Computed values

Formula & Space group & System & Theory & Result & observed \\
\hline
rhombohedral potassium niobate & - & -2% uniaxial strain along [0001] & GGA-PBE & V/N 13 Å^3/atom & unstrained KNbO3 (P4mm): volume = 12.98 Å³/atom (diffraction) \\
Mg1 O7 Zn6 & C2/m, no. 12 & - & GGA-PBEsol & electron band mass 0.20 mₑ & - \\